Computed values

Compound, Symmetry, Case, Functional, Remark, Result, measured
LuBO3, Pmmn, -, DFT-PBEsol, -, volume 11.6 Å³/atom, LuBO3 (R-3c): volume 11.31 Å³/atom (diffraction)
InSbS3, Cmc21, +1.2% strain applied along the [010] axis, rVV10, -, "energy relative to the unstrained cell 0.412 meV/atom; uniaxial stress, positive in tension 0.438 GPa", -
ordered Ge0.375Si0.625, R3m, -1.6% strain applied along the [0001] axis, DFT-HSE06, -, volume 20.9 Å³/atom, -
ZnCdMgTeO6, R3, -, DFT-PBEsol, -, elastic constant C13 80.22 GPa; elastic constant C33 184.2 GPa; elastic constant C44 54.13 GPa; Poisson's ratio (Hill average) 0.302; longitudinal speed of sound in a polycrystal 5.986 km/s; transverse speed of sound in a polycrystal 3.188 km/s, -
NbTaPbO6, Cm, -, DFT-PBEsol, -, static permittivity 26.5, -
Cd3Be3SeTe5, P3m1, -, DFT-PBEsol, -, hole mass (harmonic mean over directions) 0.297 m_e; shear modulus (Hill average) 19.21 GPa; Young's modulus (Hill average) 50.85 GPa; elastic constant C11 67.84 GPa; elastic constant C12 34.05 GPa, -
AlAg2BS4, I-4, -, DFT-HSE06, -, calculated smallest direct gap 3.405 eV, -
TaBa2RbO5, Immm, under biaxial strain of +0.8% in the (010) plane, r²SCAN+D3(BJ), -, "energy relative to the unstrained cell 1.461 meV/atom; mean in-plane stress, positive in tension 1.649 GPa", -
ordered Hg0.2Cd0.8S0.2Te0.8, R3m, under biaxial strain of -0.8% in the (0001) plane, MACE-MPA-0 (machine-learned potential), -, lowest optical phonon at the zone centre (negative if imaginary) 18.90 cm⁻¹, -
ordered Sr0.5Ca0.5Sb2, P-1, under biaxial strain of +0.5% in the (001) plane, DFT-PBEsol, doubtful, density of states within about 0.4 eV of the Fermi level 0.311 states/eV per atom, -
ordered KLiTe0.75Se0.25, Pm, -, DFT-r2SCAN, -, volume 27.8 Å³/atom, -
SnZrBa2O6, Fm-3m, pressurized to 2 GPa, DFT-HSE06, -, calculated smallest direct gap 6.141 eV, "BaZr0.5Sn0.5O3 (alloy, Pm-3m) at ambient pressure: band gap 4.2 eV (UV-vis diffuse reflectance at room temperature)"
PdRb2AsP, P21/m, -, MACE-MPA-0 (machine-learned potential), -, bulk modulus 23 GPa, -
Zn2PtSr, R3m, -, TM, doubtful: it includes the strain energy of another functional's geometry, energy of formation -0.43 eV/atom, -
Sr2OS, R-3m, -, DFT-HSE06, doubtful: two programs disagree under PBEsol, energy of formation -2.44 eV/atom, -
Al6PSb5, Pmm2, -, DFT-r2SCAN, without LO-TO splitting, top optical phonon 402 cm-1, -